When rutile lead dioxide (+1% biaxial strain in the (110) plane) is calculated with r2SCAN, the lowest q = 0 optical phonon frequency ν_opt (minus sign if imaginary) is 63.30 1/cm.
When hexagonal palladium monotelluride (+2.4% uniaxial strain along [1-100], other dimensions held) is calculated with PET-OMat-S (machine-learned potential), the lowest q = 0 optical phonon frequency ν_opt (minus sign if imaginary) is 54.75 1/cm.
We ran r2SCAN on BeZnSn2As4 (I-42m) and found that its lowest q = 0 optical phonon frequency ν_opt (minus sign if imaginary) is 74.86 1/cm.
When ScAg2Ga (P4/mmm) is calculated with PET-OMAD-S (machine-learned potential), the lowest q = 0 optical phonon frequency ν_opt (minus sign if imaginary) is 88.34 1/cm.
We ran PBEsol on w-boron nitride (P63mc) (-4.5% uniaxial strain along [11-20]) and found that its lowest q = 0 optical phonon frequency ν_opt (minus sign if imaginary) is 468.2 1/cm, its average κ_L at room temperature is 859.6 W/m-K, its in-plane (⊥ c) lattice thermal conductivity at room temperature is 894.5 W/m-K, its c-axis component of the lattice thermal conductivity tensor at room temperature is 789.9 W/m-K and its isotropic average of the lattice thermal conductivity tensor at room temperature in the absence of isotopic disorder is 1568 W/m-K. In experiments on unstrained BN (P63/mmc), the thermal conductivity is 420 W/(m K) (in the basal plane, 295 K, time-domain thermoreflectance). In experiments on unstrained BN (cubic, F-43m), the thermal conductivity is 6 W/(cm K), or 600 W/(m K) (300 K). In experiments on unstrained BN (hexagonal (α-BN), P63/mmc), the thermal conductivity is 2.9 W/(m K) (along c).
We ran EAM (force field) on Co3NiCu8 (P-3m1) and found that its lowest q = 0 optical phonon frequency ν_opt (minus sign if imaginary) is 95.65 1/cm.
When ZrTiSnS6 (P3m1) (+1% uniaxial strain along [11-20]) is calculated with PET-OMAD-S+D3(BJ) (machine-learned potential), the lowest q = 0 optical phonon frequency ν_opt (minus sign if imaginary) is 34.18 1/cm.
When Ba3Mg2Cu2As4 (P-3m1) is calculated with LDA+SOC, the lowest q = 0 optical phonon frequency ν_opt (minus sign if imaginary) is 48.58 1/cm.
When Co2CrSe4 (P-42m) is calculated with r2SCAN+rVV10 (remark: doubtful), the lowest q = 0 optical phonon frequency ν_opt (minus sign if imaginary) is -282.4 1/cm.
We ran MACE-MPA-0 (machine-learned potential) on CaSnO3 (R-3) (-3% uniaxial strain along [11-20]) and found that its lowest q = 0 optical phonon frequency ν_opt (minus sign if imaginary) is 143.0 1/cm.
We ran MACE-MPA-0 (machine-learned potential) on delafossite copper indium oxide (R-3m) (-0.75% uniaxial strain along [11-20]) and found that its lowest q = 0 optical phonon frequency ν_opt (minus sign if imaginary) is 111.9 1/cm.
When CsRbNaAlH6 (F-43m) (+0.5% biaxial strain in the (001) plane) is calculated with PBEsol, the lowest q = 0 optical phonon frequency ν_opt (minus sign if imaginary) is 84.26 1/cm, the average ε_∞ is 3.705, the direction-averaged n(0) is 1.925 and the extraordinary minus ordinary refractive index is -0.003.
We ran PET-OMAD-S (machine-learned potential) on Mg4RhAg (P4/mmm) (at 3 GPa) and found that its lowest q = 0 optical phonon frequency ν_opt (minus sign if imaginary) is 72.49 1/cm.
When Au2HgGeS2Se2 (C2) is calculated with PBEsol, the lowest q = 0 optical phonon frequency ν_opt (minus sign if imaginary) is 30.30 1/cm.
We ran LDA on ZnGaAl (F-43m) and found that its lowest q = 0 optical phonon frequency ν_opt (minus sign if imaginary) is 165.3 1/cm.
When SrCu2SiS4 (I-42m) (+3.6% biaxial strain in the (001) plane) is calculated with r2SCAN+D3(BJ)-ATM, the lowest q = 0 optical phonon frequency ν_opt (minus sign if imaginary) is 31.36 1/cm, the average ε_∞ is 6.437 and the direction-averaged n(0) is 2.537.